DFT results

PBEsol run on GeS (space group R3m), (11-20) facet, 7.5 Å film finished: IP = 4.88 eV [lab value: GeS (orthorhombic layered, Pnma): ionisation energy = 5.74 eV (XPS)]
PBE run on Pb3SeTe2 (space group P-3m1), (10-10) facet, 15.8 Å film finished: IP = 4.58 eV
PBEsol run on CrCl3, two-dimensional crystal finished: IP = 6.48 eV
revPBE+D3(BJ) run on ZnMgO2 (space group Pmc21), (010) facet, 11.4 Å film finished: IP = 5.87 eV
vdW-DF-cx run on Zn3MgO4 (space group Cm), (010) facet, 8.1 Å film finished: IP = 5.89 eV
r2SCAN run on AlGa2SbAs2 (space group P3m1), (11-20) facet, 4.1 Å film finished: IP = 5.47 eV
PBEsol run on cubic GaAs, (110) facet, 8.1 Å film finished: IP = 4.94 eV [lab value: ionisation energy = 5.56 eV (single crystal, (110) face, cleaved surface, photoelectric yield)]
r2SCAN run on CrO2, thin film exposing the (001) face, about 7 Å thick finished: IP = 6.41 eV
RPBE run on stishovite (SiO2) (space group P42/mnm), (001) surface, 4.0 Å film finished: IP = 6.83 eV [lab value: SiO2 (amorphous): ionisation energy = 9.4 eV]
PBEsol+D3 run on Si2N2O (space group Cmc21), (010) facet, 8.3 Å film finished: IP = 6.64 eV
PBEsol run on ZrOS (space group P213), (001) surface, 11.4 Å film finished: IP = 4.76 eV
PBEsol run on MgO (space group Fm-3m), (110) surface, 14.9 Å film finished: IP = 4.69 eV [lab value: MgO (Fm-3m): ionisation energy = 9.1 eV (UPS)]
WC run on SnNa4S4 (space group P-421c), (001) facet, 14.0 Å film finished: IP = 5.72 eV
PBE run on Ge2SiC (space group R3m), (11-20) facet, 3.5 Å film finished: IP = 4.84 eV
HSE06@PBE run on PbSe, thin film exposing the (110) face, about 13 Å thick finished: IP = 5.05 eV
revPBE run on ilmenite TiCdO3 (space group R-3), (10-11) facet, 8.7 Å film finished: IP = 5.70 eV